DFT results

Formula; Symmetry; Case; Theory; Remark; Result; measured
hexagonal La2O2S; P-3m1; on the r2SCAN structure; HSE06 with spin-orbit coupling; -; calculated bandgap energy 4.06 eV; -
SrSn2Se4; Fdd2; -; LAK; it relaxed far from the starting structure; "a-axis lattice constant 21.845 Å; b 21.357 Å; c 15.865 Å"; a = 21.892, b = 21.893, c = 13.547 Å (293 K, diffraction, on the paper's own axes)